Simulation summary

crystal	symmetry	system	functional	remark	result	measured
defect stannite ZnGa2S4	-	(101) face, film 9.3 angstroms in thickness	PBE+D3(BJ)	doubtful: it includes the strain energy of another functional's geometry	specific surface energy 0.84 J m-2	-
SnGeSi4O12	C2	-	r2SCAN+D3(BJ)-ATM	doubtful	hole eff. mass (directional harmonic avg.) 3.732 mₑ	-
In2GaP2As	P3m1	(11-20) surface, 4.1 Å film	SevenNet-0 (machine-learned potential)	-	specific surface energy 0.42 J m-2	-
zinc-blende GaN	F-43m	-	PET-OMat-S (machine-learned potential)	-	formation energy -0.52 eV atom⁻¹	GaN (P63mc): formation enthalpy = -100 kJ/mol
hafnium titanium selenide (Hf2TiSe6)	C2/m	two-dimensional crystal, 1L nanosheet	rev-vdW-DF2	-	formation energy -1.19 eV atom⁻¹	-
NbMoN2	Pmm2	C substituting for N (next to 2 Mo and 4 Nb), 25% C	PW91	-	DOS near EF (about ±0.4 eV) 0.250 states/eV per atom	-
mercury zinc selenide (HgZn2Se3)	Imm2	-	DFT-PBEsol	-	average volume per atom 24.3 Å^3/atom	-
Si6C5Ge	Pmm2	boron substitutional on carbon (site 3 of 3), 20% B-doped	PBE+D3(BJ)	-	DOS near EF (about ±0.4 eV) 0.065 states/eV per atom	-
Hf5CN4	I4/m	-	DFT-PBE	-	DOS near EF (about ±0.2 eV) 0.273 states/eV per atom	-
AlRe3	Fm-3m	-	DFT-PBEsol	-	average volume per atom 14.3 Å^3/atom	-
ordered Hf0.5Ti0.5Si	P21/m	(010) face, film 7.4 angstroms in thickness	DFT-PBE	-	DOS near EF (about ±0.2 eV) 0.589 states/eV per atom	-
Ta5NbC3N3	Amm2	-	PET-OMAD-S (machine-learned potential)	-	lowest zone-centre optic mode frequency (negative when imaginary) 134.8 cm-1	-